DFT results

According to HSE06 hybrid DFT, Nb2MoO8 [Cmm2, No. 35] has an a-axis length of 3.758 Å, a cell length b of 20.48 Å, a unit-cell parameter c of 3.954 Å, a D_calc of 4.471 g/cm3, a mean distance to the closest neighbouring atom of 1.826 Å and a minimum first-shell coordination distance d_min of O of 1.690 Å.
At the HSE06 hybrid DFT level, HfMnAg [I4mm, No. 107] (remark: doubtful: it includes the strain energy of another functional's geometry) shows a formation enthalpy of 0.15 eV/atom.
At the TASK level, Bi2Si3Se9 [P6_3/m, No. 176] shows a conduction-band effective mass of 0.73 m_e.
According to PET-OMat-S (machine-learned potential), Li2TiF6 [P42/mnm] (at 9 GPa) has a cell volume per atom of 9.8 Å3/atom. As measured, Li2TiF6 (P42/mnm) at ambient pressure has a volume of 10.64 Å³/atom (diffraction).
At the HSE06+D3(BJ) level, HfSe2 [P6_3/mmc, No. 194] shows a cell volume per atom of 23.6 Å3/atom.
According to DFT (PBEsol), CaGeTe2 [R-3m] has a cell volume per atom of 28.7 Å3/atom.
At the DFT (PBEsol) level, Co4Ni3Ru [P2/m] shows an average nearest-neighbor distance at the 12-coordinate Ru site of 2.506 Å.
According to r2SCAN meta-GGA, Ca2NiCu3Ga4 [P-4m2, No. 115] has a calculated Eg of 0.00 eV.